First-principles data

## Y2F3Cl3 in P-6m2
hybrid DFT (HSE06) results
theoretical min. direct gap: 5.747 eV

## Rb4V2O7 in C2/m
DFT (r2SCAN) results
max. atomic spin moment m_s: 0.000 Bohr magnetons

## bismuth oxyselenide in I4/mmm, -1.5% [001] uniaxial strain
DFT (PBE) results
strain energy per atom: 1.548 meV per atom
σ_uniaxial (tensile > 0): -1.528 GPa

## Mg3Zn2S3Se2 in Cm
DFT (PBEsol) results
conduction-band effective mass: 0.19 m₀

## AlScO3 in P3m1, at 4.5 GPa
CHGNet 0.3.0 (machine-learned potential) results
V/N: 11.0 Å³ per atom
observed: AlScO3 (Pnma) at ambient pressure: volume = 9.30 Å³/atom (283 K, diffraction)

## B2 CoFe in Pm-3m, +0.8% [001] uniaxial strain
DFT (PBE) results
crystallographic density D_x: 8.211 g/cc
avg. NN distance r_NN: 2.470 Å
shortest Fe–neighbor distance in the first coordination shell: 2.470 Å
maximum distance from Fe to its first-shell neighbors: 2.470 Å
⟨ε_⊥⟩: -0.276 %
observed: unstrained CoFe (wairauite, Pm-3m): density = 8.23 g/cm³ (calculated from X-ray cell)

## Pb7C4Ge3 in R3m, under 3 GPa pressure
DFT (PBE) results
V/N: 23.5 Å³ per atom

## VTaCSi in R3m
DFT-LDA results
D(E) averaged from about 0.2 eV below to about 0.2 eV above E_F: 0.865 states/eV per atom
mean Fermi velocity ⟨v_F⟩: 3.587 10⁵ m/s

## Al2CS in P3m1, (11-20) in-plane biaxial strain of -2.4%, no out-of-plane cell relaxation
DFT (PBEsol) results
conduction-band effective mass: 0.36 m₀

## Cd3SSe2 in R3, (0001) in-plane biaxial strain of +3%, no out-of-plane cell relaxation
HSE06@PBE results
theoretical min. direct gap: 1.391 eV

## boron nitride, freestanding sheet, ε_biax = +3% in plane
hybrid DFT (HSE06) results
electron affinity: 1.03 eV

## Y2InN3 in Immm
DFT (PBEsol) results
theoretical E_gap: 1.19 eV

## HfZr4Ti3Si8 in Pm, under biaxial strain of -1.5% in the (001) plane
DFT (PBE) results
V/N: 16.3 Å³ per atom

## SnSi11 in Cm, (001) in-plane biaxial strain of +3%, no out-of-plane cell relaxation
DFT (PBEsol) results
theoretical min. direct gap: 0.340 eV

## SnGeSeTe in R3m, [0001], [1-100] shear strain component = +3.38%
DFT (PBE) results
theoretical min. direct gap: 0.288 eV

## CoNiSb6 in C2/m
DFT (PBE) results
shortest Sb–neighbor distance in the first coordination shell: 2.539 Å
maximum distance from Sb to its first-shell neighbors: 2.589 Å